Calculations on the (032) surface of Cu2ZnSiS4 in Pc with DFT (r2SCAN) (remark: may be polar) yield a surface energy σ of 0.48 J/m^2.

With DFT (r2SCAN), we obtain for Mg3BeS4 in #215 a net spin moment of 0.00 μB per atom.

Calculations on CuTcO4 in #82 with r²SCAN+U yield an average volume per atom of 20.2 Å³/atom.

Calculations on CuAlCr2Rh2S8 in Imm2 with DFT (r2SCAN) yield a net spin moment of 0.00 μB per atom.

With DFT (r2SCAN), we obtain for the (221) surface of AcPb3 in #221 a work function φ of 3.37 eV.

Calculations on Mn3Ta2O8 in #88 with DFT (r2SCAN) yield an average volume per atom of 11.9 Å³/atom. In the lab, it shows a volume of 11.81 Å³/atom (100 K, diffraction).

Calculations on NaLaAg2(BO3)2 in #14 with hybrid DFT (HSE06) yield a net spin moment of 0.00 μB per atom.

With hybrid DFT (HSE06), we obtain for Ga11Ti2V11O48 in P1 a computed bandgap energy of 3.17 eV.

With DFT (r2SCAN), we obtain for Na3CaAg8 in #160 a lowest principal value of ρe-ph at 300 K from the r2SCAN functional of 7.83 μΩ-cm, a ρ_max/ρ_min over crystal directions in r2SCAN of 1.21, a phonon-limited resistivity at 77 K from the Ziman formula (r2SCAN) of 1.73 μΩ-cm, a temperature coefficient of the phonon-limited resistivity at 300 K in r2SCAN of 0.344 % per K, a r2SCAN Drude scattering time τ at 300 K of 18.8 fs and a Drude plasma frequency calculated with r2SCAN of 5.60 eV.

Calculations on ScSiTe3 in #148 (temperature: 300) with derived from AMSET without the carriers' screening of phonons (r²SCAN's bands fitted to HSE06's, with spin-orbit coupling), and from the phonons' Boltzmann equation (r²SCAN+rVV10) yield an n-type zT_max at 600 K with κ_lat extrapolated from 300 K of 0.43.

With r²SCAN+U, we obtain for CsCu2VO4 in #122 an average volume per atom of 19.2 Å³/atom.

Calculations on Ag3Cd3Ga4Te10 in R32 with r²SCAN+rVV10 yield a ΔHf of -0.31 eV atom⁻¹.

With r²SCAN's bands fitted to HSE06's (with spin-orbit coupling), we obtain for Ag2MoO4 in #227 (temperature: 900, bands: hse06, carriers: electrons, doping: 19) a bandgap of the input band structure (HSE06 with SOC) of 3.57 eV.

With DFT (r2SCAN), we obtain for Sc2Ga5O10 in #166 (spin-orbit: if heavy) a lowest principal value of ρe-ph at 300 K from r2SCAN with any correction for spin-orbit interaction of 36.80 μΩ-cm, a resistivity along the most resistive direction divided by that along the least resistive (r²SCAN, any spin-orbit correction included) of 265.52, a phonon-limited resistivity at 77 K from the Ziman formula (r2SCAN, including any spin-orbit correction) of 5.10 μΩ-cm, a temperature coefficient of the phonon-limited resistivity at 300 K (r2SCAN, with any spin-orbit correction) of 0.458 % per K, a Drude relaxation time at 300 K (r2SCAN, with any spin-orbit correction) of 14.1 fs and an ωp (r2SCAN + SOC correction, if any) of 2.51 eV.

Calculations on BaCuGe in P63/mmc (spin-orbit: if heavy) with isotropic Eliashberg theory in r²SCAN yield a Tc from the isotropic Eliashberg equations using r2SCAN with any SOC correction applied of 0.5 K.

With DFT (r2SCAN), we obtain for the (10-10) surface of InAlO3 in #194 an ionization energy of 5.75 eV.

Calculations on ScTiN2 in #123 with DFT (r2SCAN) yield a modulus of rigidity (G) of 193 GPa and a Young's modulus E of 461 GPa.

With DFT (r2SCAN), we obtain for Rh3Sn2Ge in #189 a modulus of rigidity (G) of 68 GPa and a Young's modulus E of 176 GPa.

With r²SCAN+rVV10, we obtain for SiS2 in #115 a net spin moment of 0.00 μB per atom.

Calculations on the (01-18) surface of TiWRe2 in #166 with DFT-PBEsol yield a work function φ of 4.87 eV.

Calculations on ScHSe in P-6m2 (temperature: 300, grain: 20) with Boltzmann equation in the hybrid HSE06 yield a HSE06-BTE ⟨κl⟩ at 300 K of 18.19 W/(m·K), a HSE06 Boltzmann-transport lattice thermal conductivity κl along the poorest-conducting direction at 300 K of 17.48 W/(m·K), a ratio of largest to smallest principal lattice thermal conductivity at 300 K from the phonon Boltzmann equation at the HSE06 level of 1.12, an average fractional linewidth Γ/ω at T = 300 K from the HSE06 phonon BTE of 0.39 %, a coherence fraction κC/κL at 300 K (HSE06, BTE) of 0.17 % and an average lattice thermal conductivity at 300 K for a grain size of 20 nm (HSE06) of 6.8 W/(m·K).

With DFT-PBEsol, we obtain for Dy3MgThS7 in Cm a lowest intraband plasma frequency over all polarization directions of 0.84 eV, a ħω_p (largest principal component) of 2.46 eV, an rms group velocity of electrons at the Fermi energy of 3.96 10⁵ m/s, a bulk resistivity times mean free path, ρ0λ of 71.9 10⁻¹⁶ Ω m², a resistivity × electron MFP, best axis of 36.2 10⁻¹⁶ Ω m² and a worst-axis ρλ product of 207.5 10⁻¹⁶ Ω m².

With DFT (r2SCAN), we obtain for Sr4TiTa3O12 in #123 a density of 7.30 g/cm^3, a decomposition energy (negative if stable) of 32 meV per atom, a cohesive energy of the solid of 6.73 eV atom⁻¹ and a DOS at the Fermi level of 0.19 per eV per atom.

Calculations on ScInSe2 in #166 with hybrid DFT (HSE06) yield a computed bandgap energy of 0.42 eV.